Calculated properties

DD-RSH-CAM with spin-orbit coupling run on Ga2BAs3O12 in No. 5 finished: calculated DD-RSH-CAM minimum direct gap minus fundamental gap = 0.06 eV
r2SCAN+rVV10 run on TaNF in No. 59 finished: lowest principal plasma energy = 0.72 eV, flat-surface solar absorptance = 54 %, −ε1/ε2 at 633 nm = 2.48, 633 nm reflectivity = 39 %
r2SCAN+rVV10 run on HgZn3O4 in C2 finished: formation enthalpy = -1.31 eV per atom
r2SCAN+rVV10 run on zincospiroffite (Zn2Te3O8) finished: V/N = 14.4 A^3/atom [lab value: volume 14.82 Å³/atom (diffraction)]
r2SCAN+rVV10 run on Mg3SbI3 in No. 221 finished: V/N = 29.9 A^3/atom
DFT (r2SCAN) run on stannite HgCu2GeS4 finished: calculated Eg = 0.31 eV [lab value: HgCu2GeS4 (high-temperature orthorhombic, Pmn21): band gap 1.6 eV]
DFT (r2SCAN) run on Rb2SbF5 in No. 63 finished: V/N = 18.6 A^3/atom
DFT (r2SCAN) run on La2BaSiN4 in No. 122 finished: calculated Eg = 1.67 eV
DFT (r2SCAN) run on Al11Os2W2 in No. 2 finished: rms electron velocity at the Fermi level = 2.50 10⁵ m/s
a calculation of effective masses (r2SCAN on HSE06's structure, without spin-orbit coupling) run on AgSrAsO4 in No. 63 finished: smallest principal effective mass of holes = 0.96 mₑ, mh* along the heaviest direction = 7.41 mₑ, vertical energy spacing from the valence band edge to the next band below = 0.00 eV, smallest r²SCAN direct gap between the first and second conduction bands near the band edge = 2.43 eV, closest approach in energy of the top valence band to the next lower band around the VBM = 0.00 eV
r2SCAN with independent particles and HSE06's gap, where absorption reaches 1 per μm run on AgYCaS3 in No. 160 (remark: by direct transitions alone, 0.81 eV above the indirect gap) finished: absorption onset (α = 1 μm⁻¹) = 2.41 eV
DFT (r2SCAN) run on LiTlSb2 in P4/mmm finished: V/N = 25.7 A^3/atom
r2SCAN+rVV10 run on CdCl in No. 11 finished: theoretical density = 4.51 g/cm³, E_coh per atom = 2.31 eV per atom
DFT (r2SCAN) run on Ga3Cu4Nb6 in No. 19 finished: magnetic moment = 0.00 μB/atom
DFT (r2SCAN) run on WCsO3F in No. 8 finished: V/N = 16.8 A^3/atom
hybrid DFT (HSE06) run on α-ZrI2 finished: calculated smallest direct gap = 0.72 eV [lab value: band gap 0.1 eV (α (β-MoTe2 type), approximate, electrical)]
a learned potential, harmonic, on a structure that the potential relaxed and DFT didn't run on InHg2Li2 in No. 127 finished: minimum optical mode frequency at Γ from a machine-learning force field (MLFF, imaginary modes negative) = 33 1/cm, ω_max(Γ) (MLIP, no LO-TO splitting) = 345 1/cm, lowest cell-doubling zone-boundary phonon frequency (MLIP, imaginary modes shown as negative) = 28 1/cm, largest imaginary phonon frequency from a machine-learning potential (given as negative, 0 if none) = 0 1/cm, maximum phonon frequency (machine-learning potential) = 349 1/cm, average vibrational frequency calculated with a machine-learned force field = 151 1/cm
DFT (r2SCAN) run on Bi2BaKO6 in No. 225 finished: width of the transparency window above the lowest plasmon = 0.36 eV, width of the hyperbolic energy window = 0.00 eV, C* = 10, L* = 35, a* value = -7, b* component in CIE L*a*b* color space = -7
DFT (r2SCAN) run on AgRbF6 in No. 148 finished: formation enthalpy = -1.49 eV per atom
r2SCAN+rVV10 run on Rh2CsP2 in No. 139 finished: V/N = 21.9 A^3/atom
DFT (r2SCAN) run on CuNd2KS4 in No. 63 finished: V/N = 24.7 A^3/atom [lab value: volume 24.27 Å³/atom (diffraction)]
r2SCAN+rVV10 run on GaIr2Lu2 in No. 71 finished: largest principal value of the plasma frequency tensor = 5.42 eV, plasma frequency anisotropy (ωp,max − ωp,min) = 2.45 eV
r2SCAN+D4 run on NH4GeBr3 in No. 160 finished: formation enthalpy = -0.57 eV per atom
DFT (r2SCAN) run on Rh4OsEu2B4 in No. 69 finished: theoretical density = 10.28 g/cm³, energy relative to competing phases = 16 meV/atom, E_coh per atom = 6.00 eV per atom, DOS(EF) = 0.59 per eV per atom